With PW91, we obtain for a niobium substitutional on tin (Nb_Sn) in ordered Sn0.25Si0.25Ge0.5 (P6_3mc, hexagonal) (+0.8% biaxial strain in the (0001) plane (indexed on the ordered cell), 12.5% Nb doping) a near-Fermi-level density of states (DOS, window half-width ≈ 0.4 eV) of 0.180 states/eV per atom.
With PBEsol, we obtain for a neutral Co-on-Al antisite (site 4 of 4) in CoAl7 (P-6m2) (32-atom cell) a mean radial displacement of the defect's first coordination shell (positive outward) of -0.078 angstrom and a displacement d_max of the most displaced host atom of 0.171 angstrom.
With PBEsol, we obtain for a germanium substitutional on nitrogen (Ge_N) (next to 2 Sc and 4 Y) in InSc3YN5 (I4mm, tetragonal) (site fraction 1/25) an energy of substitution of 7.00 eV.
Calculations on In2S2Se (C2, monoclinic) with PET-OMat-S (machine-learned potential) yield a bulk elastic modulus of 64 GPa.
With PBEsol, we obtain for PbCsBr2Cl (P4/mmm, tetragonal) a theoretical density of 4.600 g/cc, a mean nearest-neighbour distance of 3.106 angstrom, an average distance d_avg from Br to the 2 nearest atoms of 2.939 angstrom and an average distance d_avg from Cl to the 2 nearest atoms of 2.796 angstrom.
With PET-MAD-S 1.6 (machine-learned potential), we obtain for Al8Cu2AuAg (C222, orthorhombic) (remark: doubtful: the cell and its end members may not have kept one structure) an alloy formation enthalpy from the Cmme parent compounds AuCuAl4 and AgCuAl4 of -4.222 meV/atom.
Calculations on a chlorine substitutional on oxygen (Cl_O) (site 4 of 4) in SnHfSi2O8 (Cmm2, orthorhombic) (site fraction 1/16) with rSCAN yield a net spin magnetization integrated over the cell of 0.943 Bohr magnetons and a max. atomic spin moment m_s of 0.391 Bohr magnetons.
With PBE, we obtain for a selenium substitutional on bromine (Se_Br) in Pb2RbPBr2 (P-6m2, hexagonal) (x_Se = 12.5%) (remark: doubtful: the moment doesn't fit the electron count, so bands are partly filled on this k-mesh) a net spin magnetization integrated over the cell of 0.735 Bohr magnetons and a max. atomic spin moment m_s of 0.130 Bohr magnetons.
With PBEsol, we obtain for InGaN2 (P-4m2) a theoretical bandgap of 0.15 eV. In the lab, In0.5Ga0.5N (alloy, wurtzite, P63mc) shows a band gap of 1.75 eV (film, 295 K, optical absorption).
With PBE, we obtain for Cl substituting for Br in CsK3Br4 (Im-3m) (1 in 16) a unit cell dimension a of 8.269 angstrom, an average bond length at the dopant site (8 nearest neighbors) of 3.532 angstrom and a per-atom volume change ΔV/V_0 of -0.816 %.
Calculations on the (110) surface plane of Cu2Co (C2/m, monoclinic) (7.1 Å slab) with r²SCAN (remark: doubtful: it includes the strain energy of another functional's geometry) yield an E_surf of 2.06 J/m^2.
With PBE+D3, we obtain for a neutral vacant cadmium site (Va_Cd) (site 2 of 3) in ordered Cd0.75Hg0.25S (P3m1, trigonal) (simulation box of 32 atoms) (remark: doubtful: the moment doesn't fit the electron count, so bands are partly filled on this k-mesh) a net spin magnetization integrated over the cell of 0.883 Bohr magnetons and a max. atomic spin moment m_s of 0.180 Bohr magnetons.
Calculations on the (10-11) surface plane of CdIr4 (R-3m, rhombohedral) (9.5 Å slab) with LDA yield a near-Fermi-level density of states (DOS, window half-width ≈ 0.2 eV) of 1.131 states/eV per atom.
Calculations on In4SbP3 (P-43m) with LDA yield a mean atomic volume of 26.9 Å^3/atom.
Calculations on a 2D sheet of PtSnSSe3 with PET-OMat-S (machine-learned potential) yield a mixing energy relative to isostructural Pt2SSe3 and Sn2SSe3 sheets of -11 meV/atom.
With PBEsol, we obtain for the (110) surface plane of NiPtGe2 (Pmc2_1, orthorhombic) (12.4 Å slab) a near-Fermi-level density of states (DOS, window half-width ≈ 0.2 eV) of 0.336 states/eV per atom.